Calculated properties

## Sc2SbS (Pnma)
SCAN+rVV10 results
mean density of states in a window of roughly ±0.4 eV centred on E_F: 0.430 states/eV per atom

## copper gallium germanide (CuGaGe) (F4̄3m), (110) surface, d_slab = 10.2 Å
HISS+SOC results
electron work function: 4.60 eV

## delafossite LaCuO2 (R-3m), Gd substituting for La, 1 in 13
PBEsol results
unit-cell edge length a: 3.806 Å
c-axis length: 16.77 Å
mean distance between the dopant and its 6 nearest neighbours: 2.330 Å
relative variation of the volume per atom: -0.887 %

## intermetallic Ti₈Ta (I4/mmm)
MS-PBEl results
mean density of states in a window of roughly ±0.2 eV centred on E_F: 1.536 states/eV per atom

## AgZrPO5 (C2/c)
r2SCAN results
computed maximum bandgap in the neighbourhood of the Fermi energy: 3.446 eV
computed occupied-unoccupied gap: 3.446 eV

## lanthanum lutetium aluminum oxide (LaLu₂AlO₆) (Pmn2₁), (110) surface, d_slab = 9.3 Å
HSE06 results
computed smallest valence-to-conduction band gap at the same k-point: 3.642 eV

## A15 Mo₃Ge
PBEsol results
unit-cell edge length a: 4.904 Å
experimental value: a = 4.933 Å (polycrystal)

## calcium manganese ruthenium germanide (CaMnRuGe₂) (I4̄m2), (100) surface, d_slab = 8.0 Å
LDA results
mean density of states in a window of roughly ±0.2 eV centred on E_F: 0.683 states/eV per atom
spin polarization near E_F: -18.31 %
maximum local spin moment: 3.077 Bohr magnetons